monoclinic TlGaSSe (C2/m, #12), +1.5% uniaxial strain along [100] by DD-r2SCANH → calculated minimum direct band gap 1.419 eV
rhombohedral Mg2AlGa3O8 (R-3m, #166), +3% shear strain between [11-20] and [1-100] by HSE06 hybrid DFT → calculated band gap 5.36 eV
monoclinic Rh3PtGa2 (P2/m, #10), +3% biaxial strain in the (001) plane, other dimensions held by DFT (PBEsol) → lowest zone-center optical phonon frequency (negative if imaginary) 57.99 cm^-1
Cd3S2Se (P-4m2) by RS-DDH → calculated band gap 1.96 eV
monoclinic HfSn2S4Se2 (Cm, #8) by HSE06+D3(BJ) → volume 22.7 Å³/atom
ZrPd2Cu (I4/mmm) by DFT (PBEsol) → average DOS within approximately ±0.2 eV of the Fermi level 0.384 states/eV per atom, avg. Fermi velocity v_F 5.223 10⁵ m/s, G_H 68.29 GPa, Hill-averaged Young's modulus 181.8 GPa, C11 229.3 GPa, C12 161.2 GPa
orthorhombic TaIrAl (Imma, #74) by rev-vdW-DF2 → average DOS within approximately ±0.2 eV of the Fermi level 0.900 states/eV per atom
cubic KNa2Sb (Fm-3m, #225) by SevenNet-l3i5+D3(BJ) (machine-learned potential) → volume 27.5 Å³/atom
orthorhombic Hg4S3Te (Pmn21, #31) by PBEsol+D3(BJ) → volume 27.3 Å³/atom
tetragonal Cs2RbTlCl4 (I4/mmm, #139), -1% uniaxial strain along [001] by HSE06 hybrid DFT → volume 39.6 Å³/atom
SrMgS2O8 (R-3) by MACE-MPA-0 (machine-learned potential) → volume 12.3 Å³/atom
rhombohedral EuOF (R-3m, #166) by r2SCAN meta-GGA → maximum atom-resolved spin moment 6.030 μB
tetragonal Pd5SiAs (P4/mmm, #123) by r2SCAN meta-GGA → volume 15.2 Å³/atom
rhombohedral KGeP (R3m, #160) by r2SCAN+rVV10 → formation energy from the elements -0.38 eV atom⁻¹
orthorhombic Rb2Li2CaZnSe4 (C222, #21) by r2SCAN meta-GGA → lattice parameter a 6.218 Å, cell parameter along the b axis 14.27 Å, cell parameter along the c axis 6.248 Å, ρ 3.632 g cm⁻³, average nearest-neighbour interatomic distance 2.774 Å, shortest Se–X distance (X in the first shell) 2.497 Å
tetragonal Sr2CdMoO6 (I4/m, #87) by DFT (PBEsol) → low-frequency dielectric constant 44.5
orthorhombic Hg7Cu (Fmmm, #69) by WC (remark: doubtful: it relaxed to a cell whose proportions differ from the given one's by over 8%) → average DOS within approximately ±0.2 eV of the Fermi level 0.262 states/eV per atom
monoclinic SiO2 (C2, #5), +1.5% uniaxial strain along [100] by HSE06 hybrid DFT → calculated minimum direct band gap 7.498 eV [experiment: unstrained SiO2 (P42/mnm): optical gap 8.75 eV (single crystal, 290 K, optical absorption threshold)]
orthorhombic Hf3TiN4 (Pmmm, #47) by DFT (PBEsol) → average DOS within approximately ±0.2 eV of the Fermi level 0.345 states/eV per atom
trigonal Pt5S3Se5Te2 (P3m1, #156) by r2SCAN+rVV10 (remark: doubtful: it includes the strain energy of another functional's geometry) → formation energy from the elements -0.42 eV atom⁻¹
In2Al4P3As3 (P3m1), +1% biaxial strain in the (0001) plane by PBE0 → calculated band gap 2.19 eV
RbScGeBr3Cl3 (P1) by DFT-LDA (remark: doubtful: it includes the strain energy of another functional's geometry) → formation energy from the elements -1.73 eV atom⁻¹
rhombohedral Ti3Mo2 (R-3m, #166) by HSE06 hybrid DFT → volume 16.2 Å³/atom
monoclinic ZrPt2S2Se4 (C2/m, #12) by HSE06+D3(BJ) → incompressibility 50 GPa